[VASP (PBEsol with hybrid band edges)] niobium-doped WSe2 with a dopant concentration of 10^20.52 cm⁻³, annealed at 1050 °C after growth at 1100 °C, an anion share of 0.65 and a hydrogen partial pressure of 10^0 bar: log10 of the p-type carrier density in 1/cm³ = 20.52, acceptor ionization energy = 0.139 eV, log10 dopant solubility [cm^-3] = 20.93, solute supersaturation Δμ = -0.233 eV
[r²SCAN+rVV10] CeIr intermetallic (Cmcm), (010) face: specific surface energy = 1.23 J m-2
[r²SCAN+rVV10] TiSeBr (P21/m): theoretical density = 4.85 g cm⁻³, formation energy with respect to competing phases = 28 meV/atom, energy of cohesion = 4.42 eV per atom, N(EF) = 0.25 per eV per atom
[PBE barriers and bonds in kinetic Monte Carlo] Rh(100) surface kept at 280 K and dosed with copper at 0.001 ML/s: common logarithm of the number of islands per square centimeter = 12.88, exposed seed area fraction after 1 ML of deposition = 7.20 %
[r²SCAN+rVV10] ordered Ba0.2Ca0.8Te (I4/mmm): volume per atom = 34.5 A^3/atom
[VASP (PBEsol)] SnS containing 10^17 Ga atoms/cm³, grown at 400 °C and anion richness 1 (0 = anion-poor, 1 = anion-rich): log10 of the p-type carrier density in 1/cm³ = 19.38, log10 dopant solubility [cm^-3] = 15.11, solute supersaturation Δμ = 0.253 eV
[r²SCAN+U] NiScF7 (P21): heat of formation = -2.70 eV per atom
[DFT-r2SCAN] HgYP3O9 (P-6c2): optical dielectric constant calculated with r2SCAN = 2.58
[our DFT code and PySCF (periodic CASCI)] Mn(IV) impurity center in a K2SiF6 host under 6 GPa of applied pressure: ⁴T_2 vertical excitation energy = 2.570 eV, E_Stokes(⁴T_2) = 0.407 eV, emission transition energy = 1.813 eV
[DFT-HSE06] Cu5In2Al3O10 (P-1): computed minimum vertical gap between the valence and conduction bands = 2.75 eV
[DFT-r2SCAN] Ti2Rh (I4/mmm): volume per atom = 15.2 A^3/atom
[BEEF-vdW] lithium scandium oxide (LiScO2) (I41/amd): theoretical density = 3.34 g cm⁻³
[DFT-r2SCAN] BiAsO4 (I41/a): theoretical density = 7.61 g cm⁻³, formation energy with respect to competing phases = -136 meV/atom, energy of cohesion = 4.18 eV per atom [experimental value: density 7.64 g/cm³ (tetrarooseveltite, scheelite type, from X-ray cell)]
[r²SCAN+rVV10] LiGeBO4 (I-4): heat of formation = -2.30 eV per atom
[our DFT code (r²SCAN)] GaSe, doped with 10^18.3 cm⁻³ Cd and 10^20.3 cm⁻³ O, grown at 900 °C with anion share 1: log10 of the p-type carrier density in 1/cm³ = 17.70, acceptor ionization energy = 0.124 eV, log10 dopant solubility [cm^-3] = 18.03, solute supersaturation Δμ = 0.257 eV
[DFT-r2SCAN] CaPtAl intermetallic (Pnma): volume per atom = 19.9 A^3/atom [experimental value: volume 19.82 Å³/atom (293 K, diffraction)]
[DFT-r2SCAN] strontium yttrium scandium oxide (SrYScO4) (P4122): theoretical density = 4.41 g cm⁻³, formation energy with respect to competing phases = 47 meV/atom, energy of cohesion = 6.63 eV per atom
[DFT-r2SCAN] magnesium copper arsenide (MgCu4As2) (R-3m): volume per atom = 14.8 A^3/atom
[Quantum ESPRESSO (PBE, charged gate)] H|Ge1Si2|CN at +2.9% strain with 11.5×10¹² electrons per cm²: Stark shift ΔEg = 34 meV, gate bias (VG) = 1.58 V, capacitive effective thickness = 1.74 nm
[DFT-r2SCAN] zirconium nitride (Zr3N4) (C2/m): total magnetic moment per atom = 0.00 μB per atom
[VASP (PBE)] homoepitaxial Ag(100) film grown at 0.1 ML/s, 270 K and +2% strain: step-down barrier E_down = 0.600 eV, common logarithm of the number of islands per square centimeter = 12.56, exposed seed area fraction after 1 ML of deposition = 31.1 %, fraction of atoms that exchange places with seed atoms = 0.0 %
[DFT-r2SCAN] strontium yttrium gallium oxide (Sr3YGaO6) (R-3c): computed Eg = 4.13 eV
[learned potential, on a structure that it relaxed and DFT didn't] NdRhGe3 (I4mm), (100) surface: H adsorption energy from a machine-learned potential (structure relaxed with the same potential) = -0.08 eV, MLIP adsorption energy of CH3 (MLIP-relaxed structure) = 0.64 eV, hydrogen adsorption energy minus CH3 adsorption energy, relaxed and evaluated with a machine-learning interatomic potential = -0.72 eV
[r²SCAN+rVV10] Cs3OCl (Pnma): theoretical density = 4.50 g cm⁻³, formation energy with respect to competing phases = -18 meV/atom, energy of cohesion = 2.97 eV per atom